orthorhombic In4Ag3 (No. 38)
functional: PET-MAD-S 1.6 (machine-learned potential)
volume: 21.6 Å³/atom

MgZnO2 (C2/m)
functional: rigid-ion Morse (force field)
volume: 9.3 Å³/atom

rhombohedral GaScO3 (No. 161)
functional: MACE-MPA-0 (machine-learned potential)
volume: 11.0 Å³/atom

hexagonal-diamond Ge (No. 194)
functional: PET-OMat-S (machine-learned potential)
volume: 24.0 Å³/atom
experiment: Ge (Fd-3m): volume = 22.64 Å³/atom (298 K, diffraction)

fluorite CdF2 (Fm-3m)
functional: PET-OMAD-S (machine-learned potential)
volume: 13.1 Å³/atom
experiment: volume = 13.03 Å³/atom (diffraction)

TiSiC2 (Cm), +1.2% biaxial strain in the (001) plane
functional: PET-OMat-S (machine-learned potential)
volume: 12.1 Å³/atom

CaGa2 (P6/mmm)
functional: PET-MAD-S 1.6 (machine-learned potential)
remark: doubtful: it relaxed to a cell whose proportions differ from the given one's by over 8%
volume: 22.7 Å³/atom

rock-salt ZrN (No. 225)
functional: LDA
volume: 11.6 Å³/atom
experiment: volume = 11.99 Å³/atom (diffraction)

Pb8Se7Te (C2/m), -1% biaxial strain in the (100) plane
functional: PBEsol
volume: 28.6 Å³/atom

monoclinic RbOH (No. 11), biaxially strained by +0.8% in the (001) plane
functional: PET-OMAD-S (machine-learned potential)
volume: 16.7 Å³/atom

rhombohedral Cd2SeTe (No. 166)
functional: PBEsol
volume: 24.7 Å³/atom

trigonal B2NP (No. 164)
functional: LDA
volume: 10.5 Å³/atom

rhombohedral CuPtOSe (No. 160)
functional: optB86b-vdW
volume: 14.4 Å³/atom

tetragonal TiZrMg2O6 (No. 107)
functional: PBEsol
volume: 13.3 Å³/atom

trigonal Mo2ScCsO8 (No. 164), ε_[1-100] = +0.5%, uniaxial
functional: CHGNet 0.3.0 (machine-learned potential)
volume: 21.3 Å³/atom

cubic Sn3Ge5 (No. 215)
functional: GFN1-xTB (tight binding)
volume: 27.1 Å³/atom